Calculated properties

Compound; Space group; Case; Method; Remark; V/N [Å³ per atom]; observed
WAs2; C2/m; -; DFT (PBEsol); -; 17; -
ordered CdS₀.₆Se₀.₂Te₀.₂; #160; -; r2SCAN meta-GGA; -; 22; -
ordered MgZnSi₀.₅Ge₀.₅O₄; #8; -; rigid-ion Morse (force field); -; 12; -
Li₃ClI₂; #44; -; DFT (PBEsol); -; 27; -
TaCo₆Al₅; #65; -; r2SCAN meta-GGA; -; 12; -
TiPtGe; #129; (001) in-plane biaxial strain of +2.25%; DFT (PBEsol); -; 19; -
palladium metaarsenate (PdAs₂O₆); #162; -; PET-MAD-S 1.6 (machine-learned potential); -; 11; -
krypton (Kr); #229; at a pressure of 1.5 GPa; r2SCAN+rVV10; -; 37; -
hexachlorobenzene (C₆Cl₆); -; (100) in-plane biaxial strain of +0.5%; r2SCAN+D3(BJ)-ATM; -; 19; -
PbCdSn₂SeS₃; #8; -; DFT (PBEsol); -; 24; -
MnS; P42/mnm; -; PET-OMat-S (machine-learned potential); not the ground state; 24; MnS (F-43m): volume 21.95 Å³/atom (diffraction)
Mg₃VNi₄; #166; under uniaxial strain of -2.4% in the [112̄0] direction; SevenNet-l3i5 (machine-learned potential); -; 14; -
tetragonal pentamolybdenum trisilicide; -; under uniaxial strain of +0.75% in the [110] direction; r2SCAN meta-GGA; -; 14; unstrained Mo5Si3 (I4/mcm): volume 14.17 Å³/atom (diffraction)
cadmium gallate (CdGa₂O₄); #160; -; SevenNet-0 (machine-learned potential); -; 12; -
In4GaAlAs6; Cm; +1.6% biaxial strain in the (001) plane; r2SCAN meta-GGA; -; 27; -
PbTaNbO₆; #2; P1̄ site ordering, fraction of unlike pairs = 67%; SevenNet-l3i5 (machine-learned potential); -; 15; -
MgNi₂Ga; #123; -; r2SCAN+rVV10; -; 13; -
Ag₆CdAl; #123; -; DFT (PBEsol); -; 17; -
C₁₂H₈Br₂CuN₄; #2; -; r2SCAN+D3(BJ); -; 12; volume 12.29 Å³/atom (298 K, diffraction)
ordered LiInTe₁.₅S₀.₅; #5; -; PET-OMAD-S (machine-learned potential); -; 30; -
ordered MnSe₀.₅Te₀.₅; #59; (001) in-plane biaxial strain of +2%; DFT (PBEsol); not the ground state; 20; -
KTl3I4; Cmmm; -; r2SCAN meta-GGA; -; 44; -
Mn₂Fe₃Ni₂; #107; (110) in-plane biaxial strain of -3%; DFT (PBEsol); doubtful; 10; -
TiGeO₄; #82; -; SevenNet-l3i5 (machine-learned potential); -; 22; -